monoclinic potassium hexafluoroyttrate / DFT-PBEsol / lattice constant a 6.283 Å / lattice constant b 6.538 Å / lattice constant c 10.853 Å / cell angle β 124.26 degrees [measured: a = 6.338, b = 6.543 Å (single crystal, single-crystal X-ray diffraction, on the paper's own axes)]